Calculations on Tl2As2SnS6 (space group P-3) ((0001) plane strained biaxially by +2.4%, remaining dimensions unchanged) with HSE06@PBE yield a computed minimum direct band gap of 1.463 eV. Experimentally, unstrained Tl2As2SnS6 (P-3) has an optical gap of 1.68 eV (at an unstated temperature, by diffuse reflectance).

Calculations on PdPtGeSi (space group Pm) with MACE-MPA-0 (machine-learned potential) yield a mean atomic volume of 16 Å³/atom.

With AM05, we obtain for rock-salt NaBr (space group Fm-3m) (-3.6% biaxial strain in the (001) plane, other dimensions held) a static relative permittivity of 6. As measured, unstrained NaBr (Fm-3m) has a static permittivity of 6.4 (table mostly at 300 K).

Calculations on LiAsWO6 (space group Imma) with GGA-PBEsol yield an electron effective mass of 1.08 m0.

Calculations on LaYLuScO6 (space group R3) with GGA-PBE yield a mean atomic volume of 16 Å³/atom.

With MACE-MPA-0 (machine-learned potential), we obtain for Sc2GaN3 (space group P-3m1) (-0.75% biaxial strain in the (0001) plane) (remark: without LO-TO splitting) a highest Γ-point phonon frequency of 631 cm-1.

Calculations on RuCo2NiSi8 (space group P2/m) (under biaxial strain of +0.5% in the (001) plane) with PET-OMat-S (machine-learned potential) yield an elastic strain energy of 0.491 meV atom⁻¹ and a ⟨σ∥⟩ (tension positive) of 1.185 GPa.

With GGA-PBEsol, we obtain for Nb2TiVSi4 (space group Pmm2) (uniaxially strained by -1.2% along [100]) a maximum distance from V to its first-shell neighbors of 2.849 Å and a mean ε_trans of 0.591 %.

With GGA-PBEsol, we obtain for LaIrGe3 (space group I4mm) a lattice parameter a of 4.412 Å, a lattice parameter c of 10.05 Å, a density of 9.319 g/cm^3 and a mean nearest-neighbour (NN) spacing of 2.579 Å. Experiment gives it a = 4.434 Å (single crystal, 300 K, single-crystal X-ray diffraction).

With GGA-PBEsol, we obtain for Ir2Pt2GeSi3 (space group Pm) an E_f of -0.7 eV per atom.

With r²SCAN, we obtain for CoSi (space group P63/mmc) (relaxed from the NiAs structure type) a density of states N(E) averaged over approximately EF ± 0.2 eV of 0.482 states/eV per atom, an average vF of 5.539 10⁵ m/s and a total energy with respect to the P213 structure of 275.1 meV atom⁻¹.

Calculations on PdHg2Zn (space group Pmm2) (under biaxial strain of +3% in the (001) plane) with GGA-PBE yield a computed VBM–CBM gap of 0.0 eV.